1. ordered Sr0.5Ca0.5LiP (P-3m1): DFT (PBEsol) hole conductivity effective mass (directional harmonic mean) 0.246 m0, Voigt–Reuss–Hill shear modulus 40.28 GPa, E_Hill 95.33 GPa, elastic stiffness c11 116.8 GPa, elastic stiffness c12 23.11 GPa
2. LiCuAl2O4 (R-3m), 1 + 1 superlattice: SOGGA formation energy -2.3 eV per atom
3. La2AgAu (Amm2): DFT (PBEsol) (remark: without LO-TO splitting) top zone-centre optical mode 123 cm^-1
4. Al3B2P5 (R3m): DFT-LDA volume 17 Å3/atom
5. Co3AlGa2 (P-3m1): PBEsol+DMFT maximum long-time d-shell magnetic moment in the paramagnetic phase 0.190 μB, maximum instantaneous local moment of a d shell 1.357 μB, quasiparticle mass renormalisation 1.454
6. Rb2Zn2OSe2 (C2/m): DFT (PBEsol) volume 23 Å3/atom
7. CuHg2InSe4 (Cm): MACE-MPA-0 (machine-learned potential) lowest optical phonon frequency at Γ (imaginary shown as negative) 19.64 cm^-1
8. ZrPd2Ga (Fm-3m): revTPSS near-Fermi-level density of states (DOS, window half-width ≈ 0.2 eV) 0.660 states/eV per atom, Fermi velocity averaged over the Fermi surface 3.803 10⁵ m/s
9. Cs2GeClBr5 (I4mm): DFT (r2SCAN) conduction-band effective mass 0.47 m0
10. Cd3HgZn2Te3Se3 (Cm): hybrid DFT (HSE06) mean interatomic distance between tellurium and its 4 nearest neighbouring atoms 2.741 Å, mean interatomic distance between selenium and its 4 nearest neighbouring atoms 2.646 Å
11. D03-ordered Fe3Al, +1.2% biaxial strain in the (111) plane: PET-OMat-S (machine-learned potential) strain-induced change in total energy 3.480 meV/atom, mean biaxial stress (tension positive) 3.857 GPa
12. CdHgZn3S3Te2 (Cm): r²SCANh calculated energy band gap 1.2 eV
13. w-BN (P63mc): DFT-LDA calculated energy band gap 5.0 eV; vs observed: BN (hexagonal, P63/mmc): band gap 6.0 eV (direct)
14. ordered Hg0.25Zn0.75Te (R3m): DFT (r2SCAN) calculated energy band gap 0.8 eV
15. BaCdF4 (Cmc21): vdW-DF-C09 hole conductivity effective mass (directional harmonic mean) 2.056 m0
16. hcp Ru (P63/mmc), -3% uniaxial strain along [11-20]: hybrid DFT (HSE06) calculated energy band gap 0.0 eV; vs observed: unstrained Ru (P63/mmc): band gap 0 eV (a metal, no gap)